DFT results

| formula | space group | system | theory | remark | result | lab value |
|---|---|---|---|---|---|---|
| Cs$_{2}$CaCd$_{2}$S$_{4}$ | C2/m | - | evGW0@PBEsol | - | calculated band gap 3.30 eV | - |
| K2SrNb2O7 | I4/mmm | - | DFT (PBEsol) | - | energy of formation -2.75 eV/atom | - |
| InGa$_{4}$N$_{5}$ | Cm | 6 GPa | r2SCAN meta-GGA | - | hole mass (harmonic mean over directions) 0.383 m_e | - |
| β-dichromium nitride | - | -2.4% axial strain in the [0001] direction | CHGNet 0.3.0 (machine-learned potential) | - | energy relative to the unstrained cell 1.701 meV/atom; uniaxial stress, positive in tension -2.385 GPa | - |
| Mg$_{4}$SSe$_{2}$Te | C222 | uniaxial [001] strain of +1.6%, laterally clamped | HSE12s | - | calculated smallest direct gap 3.248 eV | - |
| Na$_{3}$GaI$_{4}$ | I4/mmm | -1.5% axial strain in the [110] direction | r2SCAN meta-GGA | - | volume 34.0 Å³/atom | - |
| Pd5AuSb | P4/mmm | - | HSE06 hybrid DFT | doubtful: it includes the strain energy of another functional's geometry | energy of formation -0.38 eV/atom | - |
| NaCdF3 | R3c | +2% uniaxial strain along [11-20] | DD-PBE0 | - | calculated band gap 8.30 eV | - |
| Co$_{6}$NiTi$_{2}$Si$_{2}$ | P3m1 | - | DFT (PBEsol) | - | volume 11.4 Å³/atom | - |
| Ti$_{8}$Si$_{2}$C$_{3}$N | Cm | - | HSEsol | - | calculated band gap 0.00 eV | - |
| Zn$_{4}$Hg$_{3}$Se$_{3}$Te$_{4}$ | R3m | - | r2SCAN meta-GGA | - | lattice constant a 4.317 Å; lattice constant c 75.11 Å; density 6.617 g/cm³; mean distance to the nearest neighbour 2.616 Å | - |
| Ta$_{2}$Ti$_{2}$BiSb | I4mm | - | HSE06 hybrid DFT | - | calculated band gap 0.00 eV | - |
| CdSnZn2Te4 | I-4 | +0.75% biaxial strain in the (001) plane | r2SCAN meta-GGA | - | calculated smallest direct gap 1.575 eV | - |
| post-perovskite aluminium oxide | - | 6 GPa | HSE06 hybrid DFT | - | volume 7.9 Å³/atom | Al2O3 (R-3c) at ambient pressure: volume = 8.49 Å³/atom (298 K, diffraction) |
| Y$_{2}$CoRu$_{2}$ | Immm | - | r2SCAN meta-GGA | - | longitudinal speed of sound in a polycrystal 4.745 km/s; transverse speed of sound in a polycrystal 2.254 km/s; elastic Debye temperature 280.4 K | - |
| Ge$_{3}$Si | P2$_{1}$/m | +2% biaxial strain in (001), no Poisson relaxation | Tersoff (force field) | without LO-TO splitting | top optical phonon 463 cm-1 | - |
| NiAgIr3 | Cm | - | vdW-DF3-opt1 | - | density of states within about 0.2 eV of the Fermi level 1.243 states/eV per atom | - |
| Hf4Si2CO | P-3m1 | - | HSE06 hybrid DFT | - | lowest optical phonon at the zone centre (negative if imaginary) 61.95 cm⁻¹ | - |
| NbMo | Cmmm | - | DFT (PBEsol) | - | energy of formation -0.09 eV/atom | - |
| AgFe$_{2}$SbTe$_{4}$ | I$\bar{4}$2m | - | r2SCAN meta-GGA | not the ground state | calculated band gap 0.00 eV | - |
| Lu$_{2}$RuIr | Fm$\bar{3}$m | - | DFT (PBEsol) | - | volume 17.9 Å³/atom | - |
| PtCuAsO | P4/nmm | - | PET-OMAD-S (machine-learned potential) | - | lowest optical phonon at the zone centre (negative if imaginary) 26.50 cm⁻¹ | - |
| Mg$_{2}$NiAl | P6$_{3}$/mmc | -0.75% axial strain in the [1$\bar{1}$00] direction | PET-OMat-S (machine-learned potential) | - | energy relative to the unstrained cell 0.296 meV/atom; uniaxial stress, positive in tension -0.768 GPa | - |
| PbAg2GeO4 | I222 | at 12 GPa | HSE06 hybrid DFT | - | calculated smallest direct gap 2.639 eV; hole mass (harmonic mean over directions) 0.800 m_e | - |
| Si3N | Cmmm | at 3 GPa | r²SCAN+rVV10 | - | longest distance from N to its first shell of neighbours 1.117 Å; change in volume -25.34 % | - |
| Fe$_{2}$NiZnP | P4/mmm | - | DFT-LDA | not the ground state | net moment 0.67 μB/atom | - |
| MgZn$_{4}$SeTe$_{4}$ | R3m | - | PET-OMat-S+D3(BJ) (machine-learned potential) | - | elastic constant C44 15.11 GPa; Poisson's ratio (Hill average) 0.323; longitudinal speed of sound in a polycrystal 3.720 km/s; transverse speed of sound in a polycrystal 1.903 km/s; elastic Debye temperature 209.2 K | - |
| PdTa$_{2}$O$_{6}$ | P4$_{2}$/mnm | - | PBEsol+DMFT | - | largest lasting moment of a d shell in the paramagnet 1.606 μB; largest instantaneous moment of a d shell 1.718 μB | - |
| Al$_{3}$Sb$_{2}$As | Cmcm | +2.4% axial strain in the [001] direction | DFT (PBEsol) | - | density of states within about 0.4 eV of the Fermi level 0.379 states/eV per atom; energy relative to the unstrained cell 3.494 meV/atom; uniaxial stress, positive in tension 1.941 GPa | - |
| HfZr$_{4}$Zn$_{5}$ | P4/mmm | - | DFT (PBEsol) | - | elastic constant C33 155.5 GPa; elastic constant C44 79.84 GPa; Poisson's ratio (Hill average) 0.313; longitudinal speed of sound in a polycrystal 4.812 km/s; transverse speed of sound in a polycrystal 2.509 km/s; elastic Debye temperature 320.5 K | - |
| ScFeC$_{2}$ | P4/nmm | - | HSE06 hybrid DFT | - | calculated band gap 0.00 eV | - |
| CsNa$_{4}$LiBi$_{2}$ | P3m1 | - | DFT (PBEsol) | - | energy of formation -0.37 eV/atom | - |